DFT results

compound	symmetry	system	method	remark	result	expt.
GaHg	P213, No. 198	-	GGA-PBEsol	-	D(E) averaged from about 0.2 eV below to about 0.2 eV above E_F 0.443 states/eV per atom	-
ordered Mg0.5Cd0.5SnS2	Cmmm, No. 65	under 6 GPa	GGA-PBE	-	D(E) averaged from about 0.2 eV below to about 0.2 eV above E_F 0.156 states/eV per atom	-
Sr2RuO2S2	I4/mmm, No. 139	-0.75% isotropic strain within the (110) plane	GGA-PBEsol	-	D(E) averaged from about 0.2 eV below to about 0.2 eV above E_F 0.544 states/eV per atom; DOS spin polarization near E_F -23.34 %; highest spin moment of any atom 1.105 Bohr magnetons; strain energy 1.367 meV atom⁻¹; average in-plane normal stress (+ tensile, − compressive) -1.530 GPa	-
ordered W0.5Mo0.5Pt	Pm, No. 6	+3% strain applied along the [001] axis	r²SCAN	-	D(E) averaged from about 0.2 eV below to about 0.2 eV above E_F 0.728 states/eV per atom; strain energy 11.99 meV atom⁻¹; uniaxial stress (tension positive) 7.662 GPa	-
NiPt	R-3m, No. 166	keeping the NiCu lattice	AM05	-	D(E) averaged from about 0.2 eV below to about 0.2 eV above E_F 1.392 states/eV per atom; ⟨v_F⟩ 3.724 10⁵ m/s; DOS spin polarization near E_F -44.12 %; highest spin moment of any atom 0.548 Bohr magnetons	unstrained Ni0.5Pt0.5 (alloy, Fm-3m): ordered moment 0.28 μB (for Ni, magnetic diffuse neutron scattering)
GaSbP6	R3m, No. 160	-2% isotropic strain within the (0001) plane	LDA	-	D(E) averaged from about 0.2 eV below to about 0.2 eV above E_F 0.218 states/eV per atom	-
MnFeCoSn	F-43m, No. 216	keeping the MnFeCoGa lattice	optB88-vdW	-	D(E) averaged from about 0.2 eV below to about 0.2 eV above E_F 0.643 states/eV per atom; ⟨v_F⟩ 1.735 10⁵ m/s; DOS spin polarization near E_F 85.97 %; highest spin moment of any atom 2.607 Bohr magnetons	-
Hf4NbN5	I4/mmm, No. 139	+2.4% (100) biaxial strain, out-of-plane dimension fixed	revPBE	doubtful	D(E) averaged from about 0.2 eV below to about 0.2 eV above E_F 0.348 states/eV per atom	-